crystal & space group & case & method & remark & result & expt. \\
\hline
Pd & No. 225 & (1 1 1) face, 20.5 Å film & r²SCAN & - & E$_{surf}$ 1.5 J/m² & Pd (fcc, Fm-3m): mean surface energy 2.1 J/m² \\
half-Heusler LuPtBi & - & (1 1 0) face, 4.6 Å film & PBE & - & calculated band gap 0.0 eV & - \\
rock-salt NbC & No. 225 & (0 0 1) face, 13.4 Å film & r²SCAN & - & density of states within about 0.2 eV of the Fermi energy 0.320 states/eV per atom & - \\
KInTe$_{2}$ & No. 140 & cadmium substituting for indium ($\mathrm{Cd_{In}}$), 1 in 8 & PBEsol & - & length of lattice vector a 8.496 Å; c lattice constant 7.344 Å; average distance from the dopant site to its 4 nearest neighbors 2.855 Å; lattice volume change on a per-atom basis -0.641 % & - \\
C49 HfSi2 & Cmcm & (001) surface, 9.1 Å film & PBEsol & - & WF 4.4 eV & HfSi2 (Cmcm): work function 4.51 eV (298 K) \\
Hf$_{2}$TiCo$_{3}$Ge$_{2}$Si & No. 6 & - & MACE-MPA-0 (machine-learned potential) & - & E$_{f}$ -0.7 eV/atom & - \\
Cd6SeSTe4 & #8 & - & PBE & - & volume 33 Å^3/atom & - \\
δ-WN & P-6m2 & - & WC & - & density of states within about 0.2 eV of the Fermi energy 0.517 states/eV per atom; average band velocity magnitude at E$_{F}$ 7.010 10⁵ m/s & - \\
Bi$_{2}$Sb$_{2}$SeTe$_{5}$ & No. 8 & - & HSE06 & - & calculated largest energy gap near the Fermi level 0.363 eV; calculated highest occupied to lowest unoccupied eigenvalue gap 0.363 eV & - \\
VNiP & No. 216 & (1 1 0) face, 5.7 Å film & PBEsol & - & net magnetization 0.3 μB/atom & - \\
In$_{5}$Ga$_{2}$P$_{7}$ & No. 8 & - & PBEsol & - & length of lattice vector a 7.047 Å; unit-cell parameter b 28.47 Å; c lattice constant 4.062 Å & - \\
L12 PtNi$_{3}$ & No. 221 & (1 1 1) face, 10.6 Å film & PBE & - & E$_{surf}$ 1.8 J/m² & - \\
cubic CdS & No. 216 & (1 1 0) face, 10.3 Å film & LDA & - & electron affinity (EA) 4.7 eV & CdS (P63mc): electron affinity 4.8 eV (single crystal, photoemission) \\
CdI2-type MgBr$_{2}$ & - & two-dimensional (2D) nanosheet, 1 layer & PET-OMAD-S+D3(BJ) (machine-learned potential) & - & cleavage energy E$_{cl}$ 0.3 J/m² & - \\
W2MoCrN4 & Cm & neutral N vacancy (next to 3 Cr and 3 W), 24-atom cell, from the pure elements & PBEsol & doubtful & E$_{form}$ 1.0 eV & - \\
BN & No. 216 & (1 1 0) face, 6.4 Å film & HSEsol & - & electron affinity (EA) 3.9 eV & BN (cubic, F-43m): electron affinity -0.3 eV \\
CdHg$_{2}$SeTe$_{2}$ & No. 156 & (11-20) face, 9.2 Å film & HSE06 & - & calculated direct gap E$_{g}$,dir 1.539 eV & - \\
zinc-blende InP & F-43m & (110) surface, 8.4 Å film & PBE & - & mean nearest-neighbor separation 2.550 Å; height difference between the highest and lowest nuclei in the film 6.802 Å; shortest interatomic distance 2.540 Å & - \\
NiAs-type CrSb & - & (11-20) face, 8.0 Å film & LDA & - & density of states within about 0.2 eV of the Fermi energy 0.558 states/eV per atom; spin polarization near the Fermi level 59.32 %; highest spin moment of any atom 3.739 Bohr magnetons & - \\
CaCd$_{2}$Sb$_{2}$ & No. 164 & (10-11) face, 14.2 Å film & optB86b-vdW & - & ionisation energy 4.5 eV & - \\
Pd$_{4}$Co$_{2}$Si$_{3}$ & No. 38 & - & SevenNet-0 (machine-learned potential) & - & E$_{f}$ -0.6 eV/atom & - \\
CdI2-type PdTe$_{2}$ & - & (10-10) face, 14.1 Å film & PBE & - & density of states within about 0.2 eV of the Fermi energy 0.390 states/eV per atom & - \\
ScVSi$_{2}$ & No. 31 & (1 0 0) face, 5.4 Å film & optB88-vdW & doubtful: it includes the strain energy of another functional's geometry & E$_{surf}$ 1.7 J/m² & - \\
Ga$_{4}$Al$_{3}$As$_{7}$ & No. 8 & neutral aluminum vacancy ($\mathrm{V_{Al}}$) (site 1 of 3), 42-atom cell & PBE & - & mean radial shift ⟨Δr⟩ of the defect's first neighbours (negative if inward) -0.216 Å; displacement d$_{max}$ of the most displaced host atom 0.284 Å & - \\
Pt$_{4}$SiGe$_{3}$ & No. 6 & - & PET-OMat-S (machine-learned potential) & - & volume 16 Å^3/atom & - \\
Mg$_{3}$Sc & No. 221 & (1 1 1) face, 7.8 Å film & PBEsol & - & density of states within about 0.2 eV of the Fermi energy 1.000 states/eV per atom & - \\
In$_{3}$P$_{2}$Sb & No. 119 & neutral antimony antisite on the phosphorus site ($\mathrm{Sb_{P}}$), 30-atom cell & PBEsol & - & mean radial shift ⟨Δr⟩ of the defect's first neighbours (negative if inward) 0.204 Å; displacement d$_{max}$ of the most displaced host atom 0.249 Å & - \\
zinc-blende SnGe & - & (1 1 0) face, 6.6 Å film, hydrogen-capped & rev-vdW-DF2 & - & electron affinity (EA) 4.0 eV & - \\
Ca3CdO4 & P4/mmm & (110) surface, 4.8 Å film & PBEsol & - & electron affinity (EA) 2.2 eV & - \\
NaHFCl & No. 160 & - & r²SCAN & - & volume 18 Å^3/atom & - \\
3C-SiC & F-43m & (110) surface, 9.3 Å film, hydrogen-capped & r²SCAN & doubtful: it includes the strain energy of another functional's geometry & E$_{surf}$ with the bulk solid and H$_{2}$ molecules as reference states -0.030 J/m² & - \\
Sn2GeSiO8 & Pmmm & - & HSE06@PBE & - & calculated band gap 2.9 eV & - \\